Computed values

Q: What does SevenNet-0 (machine-learned potential) give for Ba2OTe (space group P3m1) (pressure: 3 GPa)?
A: The atomic volume is 36.6 Å3/atom.
As measured, Ba2OTe (P4/nmm) at ambient pressure has a volume of 31.49 Å³/atom (200 K, diffraction).

Q: What does WC give for Fe3Ni4 (space group C2/m) (-3% biaxial strain in (100), no Poisson relaxation)?
A: The DOS within ~0.2 eV of EF is 0.913 states/eV per atom, the near-EF spin polarization is -63.41 % and the maximum atom-resolved spin moment is 2.635 μB.